First-principles data

1. Al1 Ho3 S6 (Cmc2_1, no. 36): r²SCAN+rVV10 atomic volume 22.2 Å³ per atom
2. Cr2 K2 Mn1 S6 (Cm, no. 8): r2SCAN atomic volume 21.6 Å³ per atom
3. niobium oxytrifluoride (P2_12_12_1, no. 19): r²SCAN+D4 atomic volume 13.1 Å³ per atom
4. C1 N7 Ta8 (Fm-3m, no. 225): r2SCAN atomic volume 10.7 Å³ per atom
5. HgGaSbTe (R3m): r²SCAN+rVV10 atomic volume 31.3 Å³ per atom
6. Ga2 Ge1 O4 (Ama2, no. 40): r2SCAN atomic volume 14.7 Å³ per atom
7. Mo3 O12 Sb2 (P2_1/c, no. 14): HSE06 atomic volume 15.2 Å³ per atom
8. Pa5 Zn1 (C2/m, no. 12): r2SCAN atomic volume 23.0 Å³ per atom
9. As2 O9 W2 (Cmce, no. 64): r²SCANh atomic volume 13.4 Å³ per atom
10. Sr2FeO3 (Immm): r2SCAN atomic volume 14.9 Å³ per atom
11. Ge1 O8 Zr3 (I-42m, no. 121): PBE0 atomic volume 10.9 Å³ per atom; vs measured: volume 10.91 Å³/atom (diffraction)
12. Ca3 Cd8 Pt4 (Fm-3m, no. 225): PBEsol atomic volume 20.2 Å³ per atom; vs measured: volume 20.55 Å³/atom (293 K, diffraction)
13. Sb1 Sc4 Te3 (I4/mmm, no. 139): r²SCAN+D4 atomic volume 25.2 Å³ per atom
14. Mg1 Ni4 Ti3 (R-3m, no. 166): r2SCAN atomic volume 13.5 Å³ per atom
15. Fe2 Ge1 (P-62m, no. 189): r2SCAN atomic volume 12.5 Å³ per atom
16. Al3 Fe1 Si2 (Pbcn, no. 60): r2SCAN atomic volume 14.2 Å³ per atom